According to GGA-PBE, orthorhombic SnSiO4 (space group Pnc2) (remark: without LO-TO splitting) has a top zone-centre optical mode of 812 1/cm.
At the WC level, cubic SiSn (space group Fm-3m) (biaxial ε_∥ = +1.5%, (001) plane) (remark: without LO-TO splitting) shows a top zone-centre optical mode of 208 1/cm.
According to MACE-MPA-0 (machine-learned potential), hexagonal Na2MgCd (space group P6_3/mmc) (remark: without LO-TO splitting) has a top zone-centre optical mode of 187 1/cm.
According to SevenNet-0 (machine-learned potential), YGaAl4N6 (space group P3m1) (remark: without LO-TO splitting) has a top zone-centre optical mode of 769 1/cm.
According to rVV10, tetragonal MgGeO2 (space group P4/nmm) (remark: without LO-TO splitting) has a top zone-centre optical mode of 704 1/cm.
According to GGA-PBE, GaAl4PAs4 (space group R3m) (+1% biaxial strain in the (0001) plane) (remark: without LO-TO splitting) has a top zone-centre optical mode of 421 1/cm.
At the PET-MAD-S 1.6 (machine-learned potential) level, cubic LiCaTl2 (space group F-43m) (remark: without LO-TO splitting) shows a top zone-centre optical mode of 239 1/cm.
According to r²SCAN, a two-dimensional structure of SnI2 (remark: without LO-TO splitting) has a top zone-centre optical mode of 147 1/cm.
At the GGA-PBEsol level, PbCl2-type ThS2 (space group Pnma) (remark: without LO-TO splitting) shows a top zone-centre optical mode of 332 1/cm.
According to bond-order (force field), rhombohedral CdZnTe2 (space group R3m) (remark: without LO-TO splitting) has a top zone-centre optical mode of 226 1/cm.
According to LDA, B3 ZnO (sheared by +1.8% between the [001] and [110] axes) (remark: without LO-TO splitting) has a top zone-centre optical mode of 404 1/cm. Experiment gives ZnO (P63mc) a highest zone-centre phonon of 552 cm⁻¹ (the silent B1 mode, at 10 K, by inelastic neutron scattering, on a single crystal).
At the GGA-PBEsol level, trigonal GaAlN2 (space group P3m1) (biaxial ε_∥ = +1.5%, (0001) plane) (remark: without LO-TO splitting) shows a top zone-centre optical mode of 804 1/cm.